{"compound": "ordered Hg₀.₇₅Zn₀.₂₅Te", "space_group": "P4̄m2", "system": "+2.4% biaxial strain in the (001) plane, other dimensions held", "method": "DFT-LDA", "E_strained − E_unstrained [meV per atom]": 11.03, "mean biaxial stress (tension positive) [GPa]": 2.222}
{"compound": "GaScO₃ (gallium scandium oxide)", "space_group": "R3m", "method": "DFT (PBEsol)", "electron effective mass m* [m0]": 0.28}
{"compound": "SrZrO₂Se", "space_group": "P4/mmm", "system": "on the lattice of SrZrO2S", "method": "r2SCANh", "calculated smallest direct gap [eV]": 3.132}
{"compound": "Fe-Co-Ni compound FeCoNi₂", "space_group": "Fm3̄m", "method": "EAM (force field)", "average volume per atom [Å³/atom]": 11.3}
{"compound": "K₂BaSi₄ (potassium barium silicide)", "space_group": "Ima2", "system": "+1.5% biaxial strain in the (001) plane", "method": "CHGNet 0.3.0 (machine-learned potential)", "remark": "doubtful: it relaxed to a cell whose proportions differ from the given one's by over 8%", "average volume per atom [Å³/atom]": 31.0}
{"compound": "L11 NiCu", "space_group": "R3̄m", "method": "SevenNet-l3i5 (machine-learned potential)", "relative total energy (P4/mmm phase taken as zero) [meV per atom]": -14.81}
{"compound": "ordered CdSe₀.₅S₀.₅", "space_group": "P4̄m2", "system": "-1% uniaxial strain along [100]", "method": "PBE0@PBE", "calculated smallest direct gap [eV]": 2.325}
{"compound": "cubic LaAlO3", "space_group": "Pm-3m", "method": "DFT (PBE)", "unit cell dimension a [angstrom]": 3.812, "crystallographic density D_x [g cm⁻³]": 6.409, "average nearest-neighbor distance [angstrom]": 2.064, "smallest first-neighbour distance of lanthanum [angstrom]": 2.696, "largest La–ligand distance in the first coordination shell [angstrom]": 2.696, "lab value": "a = 3.791 Å (cubic perovskite); LaAlO3 (rhombohedral perovskite, R-3c): density = 6.51 g/cm³"}
{"compound": "Pb4IBr7", "space_group": "Cm", "method": "PET-OMAD-S (machine-learned potential)", "average volume per atom [Å³/atom]": 37.0}
{"compound": "hexagonal close-packed magnesium", "method": "revTPSS", "DOS within ~0.2 eV of E_F [states/eV per atom]": 0.404, "Fermi-surface average of v_F [10⁵ m/s]": 9.517}
{"compound": "ilmenite-type MnNiO₃", "system": "+1.5% uniaxial strain along [1-100]", "method": "PW91", "remark": "not the ground state", "calculated E_g [eV]": 0.34, "lab value": "MnNiO3 (rhombohedral, R-3): band gap = 2.2 eV (nanostructure, UV-visible absorption)"}
{"compound": "ordered Sn₀.₅GeSi₁.₅N₄", "space_group": "C2", "method": "SevenNet-0 (machine-learned potential)", "remark": "without LO-TO splitting", "top zone-centre optical mode [cm⁻¹]": 918}
{"compound": "HfZr5Ti4Si6", "space_group": "Amm2", "system": "+3% biaxial strain in the (001) plane, other dimensions held", "method": "PET-OMAD-S (machine-learned potential)", "E_strained − E_unstrained [meV per atom]": 25.54, "mean biaxial stress (tension positive) [GPa]": 7.537}
{"compound": "KBiO₂ (potassium bismuth oxide)", "space_group": "P4mm", "method": "r2SCAN+D4", "average volume per atom [Å³/atom]": 17.4, "lab value": "KBiO2 (C2/c): volume = 18.92 Å³/atom (diffraction)"}
{"compound": "HfSnS₂Se₂", "space_group": "Pm", "system": "+2% uniaxial strain along [001]", "method": "PBE+D3(BJ)", "unit cell dimension a [angstrom]": 5.945, "b [angstrom]": 3.654, "c-axis lattice parameter [angstrom]": 6.672, "crystallographic density D_x [g cm⁻³]": 5.949, "average nearest-neighbor distance [angstrom]": 2.581, "smallest first-neighbour distance of hafnium [angstrom]": 2.489}
{"compound": "spinel Mg₂VO₄", "system": "spins ferromagnetic", "method": "DFT-LDA", "remark": "doubtful: it includes the strain energy of another functional's geometry", "enthalpy of formation [eV/atom]": -2.71}
{"compound": "palladium(II) selenide", "space_group": "P6₃/mmc", "method": "WC", "remark": "without LO-TO splitting", "top zone-centre optical mode [cm⁻¹]": 190}
{"compound": "Li2Cd4PtNi", "space_group": "R-3m", "method": "PET-OMat-S (machine-learned potential)", "enthalpy of formation [eV/atom]": -0.29}
{"compound": "β-tin", "space_group": "I4₁/amd", "method": "r2SCAN meta-GGA", "DOS within ~0.2 eV of E_F [states/eV per atom]": 0.443, "Fermi-surface average of v_F [10⁵ m/s]": 13.37}
{"compound": "CdHgH₃F", "space_group": "Amm2", "method": "r2SCAN meta-GGA", "remark": "doubtful: it includes the strain energy of another functional's geometry", "enthalpy of formation [eV/atom]": -0.25}
{"compound": "GST124", "system": "atomically thin sheet", "method": "HSE06 hybrid DFT", "calculated E_g [eV]": 0.67}
{"compound": "ordered Ta₀.₇₅Nb₀.₂₅C", "space_group": "Cmmm", "method": "BLYP", "DOS within ~0.2 eV of E_F [states/eV per atom]": 0.350}
{"compound": "ordered Mg₀.₅Cd₀.₅Ge₀.₅Si₀.₅O₃", "space_group": "R3", "system": "-1.5% biaxial strain in the (0001) plane", "method": "mBJ", "electron effective mass m* [m0]": 0.40}
{"compound": "SrCaNbTiO₆", "space_group": "F4̄3m", "method": "DFT (PBE)", "calculated E_g [eV]": 0.00}